DFT results

formula & space group & case & theory & remark & result & experimental value \\
\hline
ordered Hf$_{0.75}$Zr$_{0.25}$O$_{2}$ & P$\bar{4}$2m, no. 111 & -0.5% strain applied along the [001] axis & GGA-PBE & - & computed band gap 4.38 eV & - \\
SnSb & P6/mmm, no. 191 & at 1.5 gigapascals & GGA-PBEsol & - & lowest optical phonon at the zone centre (negative if imaginary) 18.26 cm⁻¹ & - \\
Hg$_{3}$S$_{2}$Se & P$\bar{3}$m1, no. 164 & - & GGA-PBEsol & - & formation energy -0.09 eV per atom & - \\
BN & P$\bar{6}$m2, no. 187 & (0001) plane strained biaxially by -1.6% & GW (G0W0@PBE) & - & computed band gap 6.08 eV & unstrained BN (P-6m2): optical gap 6.04 eV (deep-UV cryogenic micro-photoluminescence of the exciton) \\
CuAgI$_{2}$ & P$\bar{4}$m2, no. 115 & - & GGA-PBEsol & - & lattice constant a 4.329 Å; lattice constant c 6.331 Å; density 5.951 g/cm³; mean distance to the nearest neighbour 2.637 Å & - \\
CuPt-ordered GaAlAs2 & R3m & at 1.5 GPa & PET-OMat-S (machine-learned potential) & - & volume 23.1 Å³ per atom & - \\
Ba$_{2}$SbF & P4/mmm, no. 123 & - & HSE & doubtful: the step to a band edge, which was taken from another method's bands, may not hold here & computed band gap 0.00 eV & - \\
NaCl-type GdS & - & - & GGA-PBEsol & not the ground state & magnetic moment 3.41 μB per atom & - \\
MgCuPCl & Pmm2, no. 25 & -1.5% strain applied along the [100] axis & SevenNet-0 (machine-learned potential) & - & energy relative to the unstrained cell 0.417 meV/atom; uniaxial stress, positive in tension -0.455 GPa & - \\
SnO$_{2}$ & P6$_{2}$22, no. 180 & at 6 gigapascals & GGA-PBEsol & doubtful: it relaxed to a cell whose proportions differ from the given one's by over 8% & volume 18.2 Å³ per atom & SnO2 (P42/mnm) at ambient pressure: volume 11.91 Å³/atom (diffraction) \\
CsSnClI$_{2}$ & P4/mmm, no. 123 & at 4 gigapascals & GGA-PBE & - & volume 38.3 Å³ per atom & - \\
BiPFe$_{2}$O$_{6}$ & R3m, no. 160 & treated as non-magnetic & DFT-LDA & - & density of states within about 0.2 eV of the Fermi level 0.842 states/eV per atom & - \\
Sr$_{3}$HfPb$_{2}$O$_{9}$ & Cmmm, no. 65 & - & SevenNet-0 (machine-learned potential) & - & volume 15.3 Å³ per atom & - \\
wurtzite SiGe & P63mc & - & AM05 & - & shear modulus (Hill average) 56.50 GPa; Young's modulus (Hill average) 137.2 GPa; energy relative to the Pmc21 structure 18.56 meV/atom & - \\
ZnIn$_{6}$SiN$_{8}$ & P3m1, no. 156 & - & GFN1-xTB (tight binding) & - & bulk modulus 76 GPa & - \\
Sr2VMoO6 & Fm-3m & - & GGA-PBEsol & not the ground state; doubtful & volume 11.7 Å³ per atom & - \\
MoReS4 & P-3m1 & at 1 GPa & r²SCAN+rVV10 & - & computed band gap 0.00 eV & - \\
TaCrMo$_{4}$N$_{6}$ & P3m1, no. 156 & - & GGA-PBE & - & density 9.723 g/cm³; mean distance to the nearest neighbour 2.150 Å; lattice constant a 2.866 Å; lattice constant c 16.82 Å; mean distance from the Ta site to its 6 nearest neighbours 2.206 Å & - \\
MgCNi$_{3}$ & Pm$\bar{3}$m, no. 221 & (001) plane strained biaxially by -2.4% & GGA-PBEsol & - & density of states within about 0.2 eV of the Fermi level 0.827 states/eV per atom; energy relative to the unstrained cell 16.20 meV/atom; mean in-plane stress, positive in tension -10.62 GPa & - \\
SrGe$_{2}$ & I4/mmm, no. 139 & - & optB88-vdW & - & formation energy -0.35 eV per atom & - \\
Pb2CuTeO6 & I4/m & - & SevenNet-0 (machine-learned potential) & without LO-TO splitting & highest zone-center phonon 599 cm⁻¹ & - \\
ordered BaHf$_{0.5}$Zr$_{0.5}$O$_{3}$ & Fm$\bar{3}$m, no. 225 & (001) plane strained biaxially by -3% & RPBE & doubtful & hole mass (harmonic mean over directions) 1.220 m_e & - \\
Cu$_{2}$O & Pn$\bar{3}$m, no. 224 & +2% strain applied along the [110] axis & MACE-MPA-0 (machine-learned potential) & - & energy relative to the unstrained cell 0.367 meV/atom; uniaxial stress, positive in tension 0.444 GPa & - \\
WGe$_{2}$ & I4/mmm, no. 139 & with the lattice vectors of WSi$_{2}$ & GGA-PBE & - & density of states within about 0.2 eV of the Fermi level 0.191 states/eV per atom; mean Fermi velocity 4.881 10⁵ m/s & - \\
PbMgSSe & P3m1, no. 156 & - & PET-MAD-S 1.6 (machine-learned potential) & - & lowest optical phonon at the zone centre (negative if imaginary) 56.33 cm⁻¹ & - \\
WRe & Pm$\bar{3}$m, no. 221 & - & GGA-PBEsol & - & density 20.27 g/cm³; mean distance to the nearest neighbour 2.700 Å; lattice constant a 3.118 Å; mean distance from the Re site to its 8 nearest neighbours 2.700 Å & - \\
Pd$_{3}$In$_{2}$Bi$_{2}$ & C2/m, no. 12 & with the lattice vectors of Ni$_{3}$In$_{2}$Bi$_{2}$ & r²SCAN & - & density of states within about 0.2 eV of the Fermi level 0.366 states/eV per atom & - \\
ordered ZrS$_{1.5}$Se$_{0.5}$ & P3m1, no. 156 & - & GFN1-xTB (tight binding) & doubtful: it relaxed to a cell whose proportions differ from the given one's by over 8% & elastic constant C33 71.08 GPa; elastic constant C44 7.32 GPa; Poisson's ratio (Hill average) 0.348 & - \\
Fe4Co3Ni & Im-3m & +1% uniaxial strain along [111] & PET-OMat-S (machine-learned potential) & - & energy relative to the unstrained cell 1.003 meV/atom; uniaxial stress, positive in tension 2.750 GPa & - \\
B$_{2}$NP & R3m, no. 160 & - & r²SCAN & - & lowest optical phonon at the zone centre (negative if imaginary) 307.5 cm⁻¹ & - \\
ordered Sn$_{0.5}$Ge$_{0.5}$S$_{0.25}$Se$_{0.75}$ & R$\bar{3}$m, no. 166 & (0001) plane strained biaxially by +1.6% & GGA-PBEsol & doubtful: the gap is so narrow that the bands may be crossed or inverted & computed smallest direct gap 0.017 eV & - \\
AgZn & P4/mmm & +3% shear strain between [110] and [001] & TPSS & - & density of states within about 0.2 eV of the Fermi level 0.243 states/eV per atom; mean Fermi velocity 14.31 10⁵ m/s; energy relative to the unstrained cell 2.913 meV/atom; shear stress 1.955 GPa & - \\